Computed values

## SrAg2 (space group Fd-3m)
r2SCAN results
net magnetization: 0.0 μ_B/atom

## ScNaS₂ (space group Fd3̄m, #227)
HSE06 results
calculated minimum direct band gap: 2.58 eV

## KLiBaZnF6 (space group F-43m)
HSE06 results
calculated minimum direct band gap: 8.29 eV

## BiSBr (space group Pnma, #62)
HSE06 results
calculated minimum direct band gap: 2.47 eV
measured: BiSBr (Pnma): smallest direct gap = 2.03 eV (film, photothermal deflection spectroscopy)

## AgNO₃·H₂O (space group P1, #1)
r²SCAN+D4 results
E_f: -0.6 eV per atom

## ZnP₂S₃ (space group P3, #143)
r²SCAN+rVV10 results
E_f: -0.4 eV per atom

## AlNa₂O₂ (space group R3̄m, #166)
PBEsol results
cell volume per atom: 13 Å3/atom

## ReV₂Ti (space group Fm3̄m, #225)
r2SCAN results
transport spin polarisation P_t (negative for minority spin): 1 %
lowest intraband plasma frequency over all polarization directions: 6.20 eV
largest principal value of the plasma frequency tensor: 6.20 eV
ρλ: 6.4 10⁻¹⁶ Ω m²
product of bulk resistivity and mean free path along the most favourable axis: 6.4 10⁻¹⁶ Ω m²
highest ρλ among the transport axes: 6.4 10⁻¹⁶ Ω m²

## Os₂TcZr₃ (space group Immm, #71)
r²SCAN with the coupling to phonons results
electronic specific heat coefficient γ calculated with r2SCAN: 4.61 mJ/(mol K²)

## AgTcO4 (space group I41/amd)
r²SCAN+rVV10 results
net magnetization: 0.0 μ_B/atom

## InS (space group Cmc2₁, #36)
HSE06 results
cell volume per atom: 30 Å3/atom
measured: InS (Pnnm): volume = 23.29 Å³/atom (diffraction)

## Au₂SrSi₂ (space group I4/mmm, #139), element: Au
PBEsol, harmonic results
lowest Γ-point optical phonon frequency (PBEsol, negative if imaginary): 51 1/cm
PBEsol wavenumber of the highest mode at q = 0 with no LO-TO correction: 273 1/cm
PBEsol-calculated frequency of the lowest-lying cell-doubling phonon (negative for an unstable mode): 35 1/cm
PBEsol minimum phonon frequency ω_min (negative if imaginary, otherwise set to 0): 0 1/cm
maximum lattice vibrational frequency at the PBEsol level: 290 1/cm
mean vibrational frequency calculated with the PBEsol functional: 152 1/cm

## CuMgP (space group Pnma, #62)
r²SCAN+rVV10 results
net magnetization: 0.0 μ_B/atom

## Ce₂Ba₃O₇ (space group Cmc2₁, #36)
r2SCAN results
mass per unit volume: 6.10 g/cm3
E_compound − E_competing phases: 3 meV atom⁻¹
E_coh: 6.15 eV per atom

## β-NaFeO2-type MgSiN₂, temperature: 300
r²SCAN+rVV10 results
lattice thermal conductivity along the most conductive direction at 300 K (BTE, r2SCAN): 62.80 W/(m K)
isotropic average of the lattice thermal conductivity tensor at 300 K without isotopic disorder (phonon Boltzmann equation, r2SCAN meta-GGA): 62.16 W/(m K)
proportion of heat-carrying phonon scattering due to four-phonon interactions in an r2SCAN BTE calculation at 300 K: 2 %
r2SCAN BTE mean free path Λ_50 at 50% thermal conductivity accumulation at 300 K: 218.1 nm

## InPt₅P (space group P4/mmm, #123)
r2SCAN results
mass per unit volume: 16.88 g/cm3
E_compound − E_competing phases: -26 meV atom⁻¹
E_coh: 5.39 eV per atom
N(E_F): 0.18 per eV per atom

## LaPbO₂Cl (space group C2/m, #12)
r2SCAN results
cell volume per atom: 21 Å3/atom

## anti-NiAs-type RhB
r²SCAN+rVV10, from the Fermi surface results
mean plasma energy ħω_p: 4.88 eV

## AgLi₅Si₂ (space group P4̄m2, #115)
r2SCAN results
logarithmic average phonon frequency ω_log in r2SCAN: 21.9 meV
defect-free London length λ_L with the r2SCAN functional: 42 nm
ξ_clean (r²SCAN): 1486 nm
λ⟨ω²⟩ (r2SCAN): 352 meV²

## WTe₂ (space group R3m, #160)
HSE06+D3 results
remark: without LO-TO splitting
maximum zone-center phonon frequency (no LO-TO splitting): 259 1/cm

## 4H-SnS₂
r²SCAN, static, by perturbation theory results
max. static d_eff (all polarizations parallel): 11.13 pm/V
static powder d_eff: 9.35 pm/V

## PrB2C2 (space group P4/mbm)
PBEsol, quasi-harmonic to first order results
average linear thermal expansion coefficient from 300 to 1000 K calculated with PBEsol: 7.0 ppm/°C
average linear thermal expansion coefficient at 300 K (PBEsol): 5.6 ppm/°C
mode-averaged Grüneisen parameter at 300 K calculated with the PBEsol functional: 1.19

## La₃O₄Br (space group R3̄m, #166)
r2SCAN results
remark: without LO-TO splitting
maximum zone-center phonon frequency (no LO-TO splitting): 595 1/cm

## La₂GeI₂ (space group P3̄m1, #164)
r²SCAN+D4 results
cell volume per atom: 38 Å3/atom
measured: volume = 37.29 Å³/atom (diffraction)

## Zr3O (space group P-31m)
PBEsol, Reuss's bound at 300 K results
Reuss lower bound on the bulk modulus at T = 300 K from GGA-PBEsol: 138 GPa

## LiAlSe2 (space group I-42d)
r2SCAN results
net magnetization: 0.0 μ_B/atom

## CrAuSeS (space group R3m, #160)
r2SCAN results
mass per unit volume: 7.18 g/cm3
E_coh: 3.75 eV per atom

## TiHf₂Sb₃ (space group R3̄m, #166)
r²SCAN+rVV10 results
net magnetization: 0.0 μ_B/atom

## LiGe2S (space group P-3m1)
HSE06 results
net magnetization: 0.0 μ_B/atom

## SnO (space group Pmc2₁, #26)
optB86b-vdW results
E_compound − E_competing phases: 72 meV atom⁻¹

## DyReN2 (space group C2/m)
r2SCAN results
E_f: -1.0 eV per atom

## NbTlOBr₄ (space group C2, #5)
vdW-DF-cx, at 0 K, by one route results
spontaneous electric polarisation (P_s): 16.0 μC/cm2